First-principles data

| crystal | space group | system | theory | remark | result | expt. |
|---|---|---|---|---|---|---|
| Bi2O9Si3 | P6_3/m | - | DD-r2SCANH | - | calculated maximum bandgap in the neighbourhood of the Fermi energy 6.523 eV; calculated energy of the lowest unoccupied state relative to the highest occupied state 6.523 eV | - |
| cubic O3SrTi | - | - | B3LYP | - | calculated maximum bandgap in the neighbourhood of the Fermi energy 3.626 eV; calculated energy of the lowest unoccupied state relative to the highest occupied state 3.626 eV | band gap = 3.3 eV (cubic perovskite, indirect, approximate) |
| In2S4Te | I4/m | neutral In vacancy, 28-atom simulation cell | PBE0 | - | calculated maximum bandgap in the neighbourhood of the Fermi energy 1.299 eV; calculated energy of the lowest unoccupied state relative to the highest occupied state 0.729 eV; cell spin magnetic moment 3 μ_B; maximum spin magnetic moment on a single atom 0.215 μ_B | - |
| CaF6Mn | Fm-3m | - | DD-RSH-CAM | - | calculated maximum bandgap in the neighbourhood of the Fermi energy 9.415 eV; calculated energy of the lowest unoccupied state relative to the highest occupied state 9.415 eV; maximum spin magnetic moment on a single atom 3.084 μ_B | - |
| Cl5NiRb2 | I4mm | Br on the Cl site (site 2 of 2), 1-in-20 replacement | r2SCAN0 | - | calculated maximum bandgap in the neighbourhood of the Fermi energy 2.021 eV; calculated energy of the lowest unoccupied state relative to the highest occupied state 2.021 eV; cell spin magnetic moment 4 μ_B; maximum spin magnetic moment on a single atom 1.305 μ_B | - |
| Ba2F6OTi | Cc | Br on the F site (site 2 of 6), 1-in-24 replacement | DD-RSH-CAM | - | calculated maximum bandgap in the neighbourhood of the Fermi energy 7.206 eV; calculated energy of the lowest unoccupied state relative to the highest occupied state 7.206 eV | - |
| Ba3MgO9Ta2 | P-3m1 | - | r2SCAN | - | calculated maximum bandgap in the neighbourhood of the Fermi energy 3.888 eV; calculated energy of the lowest unoccupied state relative to the highest occupied state 3.888 eV | - |
| La4LuScO9 | Cm | N substituting for O (site 1 of 9), 1 in 18 | PBEsol | doubtful | calculated maximum bandgap in the neighbourhood of the Fermi energy 2.336 eV | - |
| HgSeTe2Zn2 | P1 | neutral Hg self-interstitial, 24-atom simulation cell | HSE06 | - | calculated maximum bandgap in the neighbourhood of the Fermi energy 0.375 eV; calculated energy of the lowest unoccupied state relative to the highest occupied state 0.375 eV | - |
| FrK2F3 | P-3m1 | Ba substituting for Fr, 1 in 9 | HSE06 | doubtful: the k-mesh, or the interpolation on it, may be too coarse | calculated maximum bandgap in the neighbourhood of the Fermi energy 6.654 eV; cell spin magnetic moment 1 μ_B | - |
| AsTe2Tl | R3m | neutral antisite As on the Te sublattice (site 2 of 2), 28-atom simulation cell | TM | - | calculated maximum bandgap in the neighbourhood of the Fermi energy 0.364 eV; calculated energy of the lowest unoccupied state relative to the highest occupied state 0.000 eV | undoped AsTe2Tl (amorphous): optical gap = 0.62 eV (300 K) |
| BaCoO6Os | P312 | neutral interstitial H atom, 27-atom simulation cell | HSE06 | - | calculated maximum bandgap in the neighbourhood of the Fermi energy 1.293 eV; calculated energy of the lowest unoccupied state relative to the highest occupied state 1.293 eV; cell spin magnetic moment 4 μ_B; maximum spin magnetic moment on a single atom 0.975 μ_B | - |
| Cs2PdSb2 | C2/c | - | HSEsol | - | calculated maximum bandgap in the neighbourhood of the Fermi energy 1.288 eV; calculated energy of the lowest unoccupied state relative to the highest occupied state 1.288 eV | - |
| Ba3Hf2O9Zr | P-3m1 | - | sX-LDA | - | calculated maximum bandgap in the neighbourhood of the Fermi energy 4.665 eV; calculated energy of the lowest unoccupied state relative to the highest occupied state 4.665 eV | - |
| Cd2S3Se3Zn4 | P3m1 | neutral antisite Zn on the Se sublattice (site 1 of 3), 48-atom simulation cell | DSH | doubtful | calculated maximum bandgap in the neighbourhood of the Fermi energy 0.918 eV | - |
| pyrite-type N2Si | - | Cr on the Si site, 1-in-16 replacement | HSE06 | - | calculated maximum bandgap in the neighbourhood of the Fermi energy 1.419 eV; calculated energy of the lowest unoccupied state relative to the highest occupied state 1.419 eV; cell spin magnetic moment 2 μ_B; maximum spin magnetic moment on a single atom 1.903 μ_B | - |
| AsGa4In2N5 | P3 | neutral N vacancy (next to 4 Ga), 36-atom simulation cell | HSE06 | - | calculated maximum bandgap in the neighbourhood of the Fermi energy 1.753 eV; calculated energy of the lowest unoccupied state relative to the highest occupied state 0.000 eV | - |
| Na3O4Pu | Fmmm | Ce on the Pu site, 1-in-4 replacement | HISS | doubtful | calculated maximum bandgap in the neighbourhood of the Fermi energy 2.089 eV | - |
| chalcopyrite P2SiZn | I-42d | Sn on the Si site, 1-in-8 replacement | DSH | - | calculated maximum bandgap in the neighbourhood of the Fermi energy 2.028 eV; calculated energy of the lowest unoccupied state relative to the highest occupied state 2.028 eV | undoped P2SiZn (I-42d): band gap = 2.07 eV (experimental pseudodirect gap quoted from Landolt-Börnstein) |
| SrSnO3 | R-3c | Ag substituting for Sr, 12.5% Ag | HSE06 | - | calculated maximum bandgap in the neighbourhood of the Fermi energy 2.820 eV; calculated energy of the lowest unoccupied state relative to the highest occupied state 0.324 eV; cell spin magnetic moment 1 μ_B; maximum spin magnetic moment on a single atom 0.309 μ_B | undoped SrSnO3 (Pnma): band gap = 3.93 eV |
| AlF6Fe | R-3 | neutral antisite Fe on the Al sublattice, 32-atom simulation cell | HSE06 | - | calculated maximum bandgap in the neighbourhood of the Fermi energy 4.296 eV; calculated energy of the lowest unoccupied state relative to the highest occupied state 4.296 eV; cell spin magnetic moment 25 μ_B; maximum spin magnetic moment on a single atom 4.306 μ_B | - |
| LaTaN2O | Fmm2 | P substituting for N (6-fold site), 1 in 16 | N12 | - | calculated maximum bandgap in the neighbourhood of the Fermi energy 0.790 eV; calculated energy of the lowest unoccupied state relative to the highest occupied state 0.790 eV | undoped LaTaN2O (phase not stated): optical gap = 2.0 eV (powder, diffuse reflectance onset) |
| CdS2Se2Zn3 | Amm2 | As on the S site (next to 2 Cd and 2 Zn), doped with 25% arsenic | HSE06 | doubtful: the run may have ended in a false, metastable or unconverged electronic or spin state | calculated maximum bandgap in the neighbourhood of the Fermi energy 1.374 eV; cell spin magnetic moment 0.037 μ_B; maximum spin magnetic moment on a single atom 0.011 μ_B | - |
| TeZn | - | - | MN15 | - | calculated maximum bandgap in the neighbourhood of the Fermi energy 3.130 eV; calculated energy of the lowest unoccupied state relative to the highest occupied state 3.130 eV | band gap = 2.26 eV (298 K) |